First-principles data

When bulk GaP0.5As0.5 (alloy, F-43m) is measured, the band gap is 2.05 eV.
Task: estimate the DFT (r2SCAN) result for the CuPt-ordered Ga2PAs(11-20) surface (space group R3m) (slab thickness = 7.8 Å).
Answer: theoretical band-gap energy 1.35 eV

Task: estimate the DFT (PBE) result for Ga3Nb3N8 (space group Pm).
Answer: theoretical band-gap energy 1.60 eV

In the lab, bulk AlP (F-43m) shows a band gap of 2.45 eV (300 K, indirect absorption edge).
Q: What does RPBE+D3 give for the zinc-blende AlP(110) surface (space group F-43m) (slab thickness = 5.8 Å)?
A: The theoretical band-gap energy is 0.48 eV.

In the lab, bulk Sb2Se3 (Pnma) shows a band gap of 1.15 eV.
Q: What does TPSS give for a two-dimensional (2D) nanosheet of antimonselite (Sb2Se3) (1-layer)?
A: The theoretical band-gap energy is 0.87 eV.